Calculated properties

crystal & symmetry & case & theory & remark & result & lab value \\
\hline
C$_{22}$H$_{24}$N$_2$O$_6$ & P$\bar{1}$ & - & r²SCAN+rVV10 & - & mean atoms-in-molecules (AIM) basin volume for C 7.7 Å³; mean atoms-in-molecules (AIM) basin volume for H 6.0 Å³; mean atoms-in-molecules (AIM) basin volume for O 16.9 Å³; mean atoms-in-molecules (AIM) basin volume for N 11.4 Å³ & - \\
SrCaZn2 & R3m & - & r2SCAN & - & zinc 3d occupation number per atom 10; occupied Zn 3d band center relative to the Fermi level -7.38 eV & - \\
Mg-Pd-Pt compound MgPdPt$_4$ & P2$_1$/m & - & r2SCAN & - & CIELAB lightness L* 85; a* value 1; color parameter b* 6; chroma C* 6 & - \\
trigonal Ba₃CeFe₂O₈ & P3̄m1, No. 164 & - & r²SCAN+U & - & antiferromagnetic transition temperature 12 K; T$_{ord}$ (mean field) 19 K; paramagnetic Curie–Weiss temperature 9.8 K; magnon bandwidth 4.0 meV; maximum magnon propagation speed 0.73 km/s; smallest spin wave velocity 0.35 km/s & - \\
Ru5PdGa6 & Immm & - & r2SCAN & - & modulus of rigidity 102 GPa; Young's modulus 264 GPa; negative ratio of transverse to axial strain 0.30; crystallographic density D$_x$ 10.5 g cm⁻³; incompressibility K 216 GPa; universal anisotropy factor A$_U$ 0.01 & - \\
Tm2S3 & P21/m & - & HSE06 & 4f levels left out & calculated min. direct gap 1.98 eV & - \\
La5In3Br & P63/mcm & - & r2SCAN & - & formation energy from the elements -0.84 eV per atom & - \\
La$_3$Zn$_4$Ge$_4$ (lanthanum zinc germanide) & Immm & - & r2SCAN & - & imaginary part of the interband dielectric function at 3 eV 18; imaginary part of the interband dielectric function at 5 eV 7.9 & - \\
trigonal Rb₂U(PO₄)₂ & P3̄, No. 147 & - & r²SCAN+U & - & K/μ 2.13; longitudinal elastic wave velocity (v$_l$) 3.56 km/s; transverse elastic wave velocity v$_t$ 1.91 km/s; average sound speed v$_{avg}$ 2.14 km/s; Debye temperature 241 K; amorphous limit of the lattice thermal conductivity 0.59 W/m·K & - \\
V5W2Mo5 & C2/m & - & r2SCAN & - & bulk modulus B 248 GPa & - \\
Sr$_2$Ni$_4$ZnSb$_3$ (strontium nickel zinc antimonide) & P$\bar{4}$m2 & - & r2SCAN & - & calculated fundamental gap including spin–orbit effects 0.00 eV & - \\
BiLiP$_2$O$_7$ & P2$_1$ & - & r2SCAN & - & m*$_{DOS}$ (electrons) 3.0 m_e; CB effective density of states at 300 K 1.3e+20 per cm³; CB1–CB2 separation 0.23 eV; effective mass of a hole (m*$_h$) 5.7 m_e; effective hole mass for density of states calculations 6.8 m_e; N$_V$ (300 K) 4.5e+20 per cm³ & - \\
Y2Ni3PdP4 & P-4m2 & - & r2SCAN & - & plasma energy 3.86 eV; root-mean-square Fermi velocity 5.22 ×10⁵ m/s; ρλ 18.3 ×10⁻¹⁶ Ω m²; smallest principal plasma frequency 2.88 eV; Drude plasma energy (maximum over directions) 4.26 eV; ρλ product along the best axis 14.5 ×10⁻¹⁶ Ω m² & - \\
Ta$_2$Cr$_4$Zn$_3$C$_3$ (tantalum chromium zinc carbide) & C2/c & - & r2SCAN & - & formation energy from the elements -0.21 eV per atom & - \\
rock-salt MnO & - & - & r²SCAN+U & - & modulus of rigidity 68.1 GPa; Young's modulus 179 GPa; negative ratio of transverse to axial strain 0.31; crystallographic density D$_x$ 5.38 g cm⁻³; incompressibility K 161 GPa; universal anisotropy factor A$_U$ 0.13 & shear modulus 68.7 GPa (manganosite, single crystal, 298 K, Hill average from single-crystal moduli), Young's modulus 176 GPa (polycrystal, 298 K), Poisson's ratio 0.302 (350 K, isotropic, derived from measured elastic moduli), density 5.37 g/cm³ (manganosite, cubic), bulk modulus 162 GPa (manganosite, powder, isothermal, static compression) \\
C$_6$H$_{14}$Cl$_4$N$_4$ & Pnnm & - & r²SCAN+rVV10 & - & cell volume per atom 10.0 Å³/atom & volume 10.22 Å³/atom (150 K, diffraction) \\
AgTlSbBr$_6$ & P$\bar{3}$1c & - & r²SCAN+rVV10 & - & R(450 nm) 20 %; R(550 nm) 18 %; R(633 nm) 15 %; R(650 nm) 15 % & - \\
Rb$_2$NaAmI$_6$ (rubidium sodium americium iodide) & R$\bar{3}$m & - & r²SCAN+rVV10 & - & calculated min. direct gap 0.29 eV; calculated fundamental gap including spin–orbit effects 0.18 eV & - \\
Sr-Ni compound SrNi & P6$_3$/mmc & - & r²SCAN+rVV10 & - & formation energy from the elements -0.01 eV per atom & - \\
KTcF$_6$ (potassium technetium fluoride) & Fm$\bar{3}$m & - & r2SCAN & - & Tc atomic magnetic moment μ(Tc) 1.10 μ_B; F atomic magnetic moment μ(F) 0.05 μ_B & - \\
Mn-Co-Pt compound MnCo$_3$Pt$_{12}$ & P4/mmm & - & r²SCAN with spin–orbit coupling & - & magnetocrystalline anisotropy coefficient -0.47 MJ/m³; E$_{MCA}$ -0.17 meV per magnetic atom; net spin magnetization 0.70 T & - \\
CaRh$_3$Si$_2$ (calcium rhodium silicide) & P6/mmm & - & r2SCAN & - & orbital-resolved DOS at E$_F$ for Ca 3d (eV⁻¹ per Ca atom) 0.14; orbital-resolved DOS at E$_F$ for Rh 4d (eV⁻¹ per Rh atom) 0.34; orbital-resolved DOS at E$_F$ for Si 3p (eV⁻¹ per Si atom) 0.26 & - \\
K$_2$PbBr$_4$ (potassium lead bromide) & Cmmm & - & r²SCAN+rVV10 & - & mean atoms-in-molecules (AIM) basin volume for K 22.0 Å³; mean atoms-in-molecules (AIM) basin volume for Pb 25.6 Å³; mean atoms-in-molecules (AIM) basin volume for Br 43.9 Å³ & - \\
ZrAgB (zirconium silver boride) & P$\bar{3}$m1 & - & r2SCAN & - & mean atoms-in-molecules (AIM) basin volume for Zr 14.4 Å³; mean atoms-in-molecules (AIM) basin volume for Ag 21.3 Å³; mean atoms-in-molecules (AIM) basin volume for B 9.6 Å³ & - \\
CrI$_2$Br & C2/m & - & r²SCAN+U+rVV10 & - & cell volume per atom 32.4 Å³/atom & - \\
Tl2VF6 & Immm & - & r²SCAN+U shifted to the HSE06 gap & - & photon energy hν at the 1 per micron onset of direct absorption 3.27 eV; calculated E$_{onset}$ − E$_g$ 0.25 eV; photon energy hν at the 10 per micron onset of direct absorption 4.91 eV; direct-transition absorption coefficient α(589 nm) 0.00 per μm; ideal solar cell efficiency for a 0.5 μm thick absorber with direct absorption only 0.5 % & - \\
C$_{12}$H$_9$ClMnN$_8$ & P$\bar{1}$ & - & r²SCAN+rVV10 & - & maximum integrated spin magnetization within an atomic sphere 4.07 μ_B & - \\
AuInS$_2$ (gold indium sulfide) & I$\bar{4}$2m & - & r²SCAN+rVV10 & - & ab-plane hole mass 3.9 m_e; c-axis hole mass m$_h$,c 0.41 m_e & - \\
ZnIn$_2$S$_4$ (zinc indium sulfide) & R3m & - & r²SCAN+rVV10 & - & energy separation ΔE to the next valence band 0.00 eV & - \\
KNpSnCl$_6$ (potassium neptunium tin chloride) & P$\bar{3}$1c & 119Sn Mössbauer spectrum & r2SCAN & - & isomer shift at Sn nuclei (CaSnO$_3$ or SnO$_2$ standard) 4.39 mm/s; electric quadrupole splitting at the tin nucleus -0.18 mm/s; tin electric field gradient (V$_{zz}$) 2.22 ×10²¹ V/m²; EFG asymmetry (Sn) 0.00 & - \\
GaF$_3$·3H$_2$O & R3m & - & r²SCAN+rVV10 & - & m$_e$* (∥ ab) 0.51 m_e; electron effective mass along c 0.57 m_e & - \\
CuIn5Te8 & C2 & - & r²SCAN+rVV10 & - & d$_{NN}$(Cu–Te) 2.58 Å; d$_{NN}$(In–Te) 2.78 Å & - \\